First-principles data

In experiments on NbB (Cmcm), a = 3.297, b = 8.722, c = 3.165 Å (on the paper's own axes). When CrB-type NbB (Cmcm) is calculated with PBE+D3, the lattice parameter a is 3.273 Å, the unit-cell parameter b is 8.674 Å and the c-axis length is 3.142 Å.

Experimentally, Sr(NO3)2 (Pa-3) has a C44 of 14.6 GPa (single crystal, 293 K, ultrasonic). We ran vdW-DF3-opt2 on Sr(NO3)2 (Pa-3) and found that its elastic modulus C33 is 48.5 GPa, its elastic modulus C44 is 20.1 GPa and its elastic modulus C66 is 20.1 GPa.

When IrSb3 (Im-3) is measured, the formation enthalpy is -182 kJ/mol, or -0.4716 eV/atom (powder, high-temperature direct synthesis calorimetry). We ran HSEsol on cubic IrSb3 (Im-3, No. 204) and found that its ΔEf is -0.51 eV/atom.

In the lab, NaI (Fm-3m) shows a band gap of 5.9 eV. When NaI (Fm-3m) is calculated with HSEsol, the computed Eg is 4.64 eV.

When CeCu2Si2 (I4/mmm) is measured, the bulk modulus is 125 GPa. When tetragonal CeCu2Si2 (I4/mmm, No. 139) is calculated with rev-vdW-DF2, the compression modulus is 117 GPa.

Experimentally, CaMgSiO4 (Pnma) has a volume of 12.20 Å³/atom (diffraction). We ran vdW-DF3-opt2 on CaMgSiO4 olivine and found that its cell volume per atom is 12.2 Å³ per atom.

When monoclinic KPb2Cl5 (P21/c, No. 14) is calculated with PBE0 (remark: it relaxed far from the starting structure; the highest polar mode's), the zone-center TO phonon frequency is 214 cm⁻¹.

We ran PBEsol on tetragonal BeI2 (I41/acd, No. 142) and found that its computed minimum direct band gap is 3.96 eV.